DFT results

A nanosheet of rhombohedral CaZnAsCl (R-3m) (1 layer) was studied in rVV10, where its formation energy equals -1.35 eV/atom. monoclinic PtPdV6SiGe3 (Pm) was studied in DFT-r2SCAN, where its formation energy equals -0.33 eV/atom. Within DFT-r2SCAN, rhombohedral MnNiF6 (R-3) is found to have a formation energy of -2.54 eV/atom. Within rVV10, a sheet of TaTe5 (Cmcm) (1 layer) is found to have a formation energy of 0.02 eV/atom. Within DFT-PBEsol, rhombohedral Y2Rh3Cu (R-3m) is found to have a formation energy of -0.63 eV/atom. monoclinic ScHf3Te8 (C2/m) was studied in optB88-vdW (remark: doubtful: it includes the strain energy of another functional's geometry), where its formation energy equals -0.91 eV/atom. cubic CuPtSb (F-43m) was studied in AM05 (remark: doubtful: it includes the strain energy of another functional's geometry), where its formation energy equals -0.06 eV/atom. Within SOGGA, monoclinic Bi6Sb4SeS (C2/m) is found to have a formation energy of -0.05 eV/atom. Within DFT-HSE06, Co3NiCu10 (C2) (remark: doubtful: it includes the strain energy of another functional's geometry) is found to have a formation energy of 0.06 eV/atom. monoclinic OsRu2Pd4 (C2/m) was studied in BEEF-vdW, where its formation energy equals 0.17 eV/atom. tetragonal W2MoGe3Si3 (I4mm) was studied in DFT-r2SCAN, where its formation energy equals -0.14 eV/atom. Within DFT-PBEsol, scheelite SrWO4 is found to have a formation energy of -2.71 eV/atom. As measured, SrWO4 (I41/a) has a formation enthalpy of -1639 kJ/mol (298 K, Barin's thermochemical tables). orthorhombic BiAlO3 (Pnma) was studied in DFT-r2SCAN, where its formation energy equals -2.30 eV/atom. Within SG4, In5P2AsSb2 (Imm2) (remark: doubtful: it includes the strain energy of another functional's geometry) is found to have a formation energy of -0.07 eV/atom. hexagonal BaPdO3 (P63mc) was studied in DFT-r2SCAN, where its formation energy equals -1.70 eV/atom. Within optB88-vdW, orthorhombic Sc2In2GaN5 (Immm) (remark: doubtful: it includes the strain energy of another functional's geometry) is found to have a formation energy of -0.79 eV/atom. Within optB86b-vdW, monoclinic Zr2SSeTe2 (Pm) (remark: doubtful: it includes the strain energy of another functional's geometry) is found to have a formation energy of -1.22 eV/atom. monoclinic Sr2SnRuO6 (C2/m) was studied in DFT-PBEsol, where its formation energy equals -2.03 eV/atom. Mo3VSe4Te4 (P3m1) was studied in rVV10, where its formation energy equals -0.38 eV/atom. orthorhombic Zr2RuPtGe2 (Pmc21) was studied in SCAN (remark: doubtful: it includes the strain energy of another functional's geometry), where its formation energy equals -1.05 eV/atom. Within DFT-HSE06, tetragonal V2WSi2 (P4/mbm) (remark: doubtful: it includes the strain energy of another functional's geometry) is found to have a formation energy of -0.46 eV/atom. Within BEEF-vdW, cubic ZrTaCo4 (F-43m) is found to have a formation energy of -0.21 eV/atom. Within PET-OMat-S+D3(BJ) (machine-learned potential), rhombohedral KCaBr3 (R-3) is found to have a formation energy of -2.21 eV/atom. Within PET-MAD-S 1.6 (machine-learned potential), Pd7Sn7Pb (Pm) is found to have a formation energy of -0.43 eV/atom. hexagonal Li2S (P63/mmc) was studied in DFT-r2SCAN, where its formation energy equals -1.36 eV/atom. Experiment gives Li2S (Fm-3m) a formation enthalpy of -441.4 kJ/mol, or -1.525 eV/atom (298 K). Within DFT-r2SCAN, orthorhombic Li2CuPS4 (Aem2) is found to have a formation energy of -0.87 eV/atom. A nanosheet of orthorhombic InGaS2Se (Cmc21) (1 layer) was studied in DFT (LDA) (remark: doubtful: it includes the strain energy of another functional's geometry), where its formation energy equals -0.63 eV/atom. Within PET-OMat-S (machine-learned potential), orthorhombic Ca2SnTe3 (Immm) is found to have a formation energy of -1.19 eV/atom. Within vdW-DF3-opt1, hexagonal Ca2MgRh3 (P63/mmc) (remark: doubtful: it includes the strain energy of another functional's geometry) is found to have a formation energy of -0.45 eV/atom. Within SG4, PdAu2 (R-3m) (remark: doubtful: it includes the strain energy of another functional's geometry) is found to have a formation energy of -0.04 eV/atom. monoclinic Pt7Cu5 (C2/m) was studied in DFT-PBEsol, where its formation energy equals -0.08 eV/atom. rhombohedral Li2RuBr6 (R-3) was studied in DFT (LDA), where its formation energy equals -1.14 eV/atom.